Simulation summary

[HISS] Sr2HfPbO6 in P21/c: calculated smallest direct gap = 5.147 eV
[PBEsol+D3(BJ)] cassiterite (SnO2), (1 0 1) slab, t_film = 10.7 Å: ionization potential = 7.03 eV [measured: SnO2 (rutile, P42/mnm): ionisation energy = 8.5 eV]
[HSE] CuSbTe in P213, Se-on-Te substitution (Se_Te), 1 in every 8 substituted (remark: doubtful: it includes the strain energy of another functional's geometry): substitution energy = -0.16 eV
[rev-vdW-DF2] SbAs3P12 in R3m: density of states within about 0.4 eV of the Fermi energy = 0.210 states/eV per atom, ΔE_mix vs. R3m AsP3 and R3m SbP3 = 3.971 meV/atom